Computed values

| crystal | symmetry | system | experiment | functional | remark | result |
|---|---|---|---|---|---|---|
| beta-lithium aluminide | Fd-3m | - | - | PET-OMat-S (machine-learned potential) | - | atomic volume 16 A^3/atom |
| wurtzite gallium(III) arsenide | - | - | GaAs (P63mc): highest zone-centre phonon = 267 cm⁻¹ (nanostructure, Raman scattering at room temperature) | GGA-PBEsol | without LO-TO splitting | top zone-centre optical mode 268 1/cm |
| monoclinic Sc5AlN6 | P2/m | [001] axis strained uniaxially by -2% | - | MACE-MPA-0 (machine-learned potential) | - | strain energy per atom 5.714 meV/atom; uniaxial stress σ (positive in tension) -8.283 GPa |
| orthorhombic Nb4CN3 | Cmmm | +3.38% shear deformation between [001] and [010] | - | GGA-PBEsol | - | near-Fermi-level density of states (DOS, window half-width ≈ 0.2 eV) 0.403 states/eV per atom; strain energy per atom 5.000 meV/atom; shear stress τ 4.395 GPa |
| tetragonal Mg2HfTiO6 | P4/mmm | - | - | GGA-PBEsol | - | lowest zone-centre optic mode frequency (negative when imaginary) -282.1 1/cm |
| wurtzite indium(III) nitride | - | - | volume = 15.39 Å³/atom (diffraction) | WC | - | atomic volume 16 A^3/atom |
| cubic perovskite lead zirconium oxide | - | - | - | GGA-PBE | - | effective mass of electrons 0.28 mₑ |
| rocksalt titanium mononitride | Fm-3m | [001] axis strained uniaxially by -1.5% | unstrained TiN (Fm-3m): volume = 9.49 Å³/atom (diffraction) | r²SCAN | - | atomic volume 9 A^3/atom |
| tetragonal LaScAl2O6 | I-42m | - | - | WC | - | effective mass of electrons 1.30 mₑ |
| rhombohedral CdZnSi2O6 | R3 | +3% equibiaxial strain in (0001) | - | r²SCAN | - | lattice strain Δd/d_0 of the (0001) planes -1.785 % |
| trigonal ScYO3 | P3m1 | - | - | GGA-PBEsol | doubtful: the cell is unstable against strain in DFT | elastic modulus C11 261.6 GPa; elastic modulus C12 163.2 GPa; elastic modulus C13 105.1 GPa; elastic modulus C33 178.7 GPa; elastic modulus C44 84.88 GPa |
| Ga3AlN4 | Pm | -3% biaxial strain in the (001) plane | Al0.25Ga0.75N (alloy): optical gap = 4.2 eV (film, nanostructure, 10 K, approximate absorption edge, waveguide layer in GaN quantum dot heterostructure, photoluminescence excitation) | PBE0@PBE | - | calculated energy band gap 4.4 eV |
| tetragonal Pb3SSeTe | I4mm | - | - | PET-OMat-S (machine-learned potential) | without LO-TO splitting | top zone-centre optical mode 179 1/cm |
| BN | F-43m | - | static permittivity = 7.1 (cubic, 300 K, IR reflectivity) | LDA | - | low-frequency dielectric constant 7 |
| orthorhombic Ga2AlSb3 | Imm2 | [100] axis strained uniaxially by -2% | - | PET-OMat-S (machine-learned potential) | - | strain energy per atom 3.064 meV/atom; uniaxial stress σ (positive in tension) -1.624 GPa |
| cubic BaSrHfZrO6 | F-43m | - | - | GGA-PBE | - | calculated energy band gap 3.5 eV |
| rhombohedral Co2Ni2Pd | R-3m | - | - | PET-OMat-S (machine-learned potential) | - | atomic volume 12 A^3/atom |
| monoclinic AgAu3Cu2Sn2 | Pm | +3% equibiaxial strain in (001), other strain components zero | - | GGA-PBE | - | mean nearest-neighbour distance 2.750 Å; minimum first-shell distance around Ag 2.796 Å; first-shell Ag bond distance (max.) 3.100 Å |
| Zn2SSe | P3m1 | +2.25% biaxial strain in the (0001) plane | - | PBEsol+D3 | - | hole conductivity effective mass (directional harmonic mean) 0.340 mₑ |
| orthorhombic In2BSb3 | Imm2 | [001] axis strained by +2.4%, remaining dimensions unchanged | - | GGA-PBE | - | calculated energy band gap 0.0 eV |
| trigonal Ag2CuIn | P3m1 | - | - | GGA-PBEsol | - | near-Fermi-level density of states (DOS, window half-width ≈ 0.4 eV) 0.299 states/eV per atom |
| cubic YNiSb | F-43m | - | - | GGA-PBE | doubtful: the gap is so narrow that the bands may be inverted | hole conductivity effective mass (directional harmonic mean) 0.240 mₑ |
| cubic hafnium dioxide | Fm-3m | - | a = 5.08 Å (cubic fluorite), density = 10.43 g/cm³ (cubic) | GGA-PBEsol | - | a-axis length 5.044 Å; volumetric mass density 10.90 g/cm3; mean nearest-neighbour distance 2.184 Å |
| orthorhombic KCoMnF6 | Imma | - | - | PBE+U | - | highest spin magnetic moment among all atomic sites 3.880 Bohr magnetons |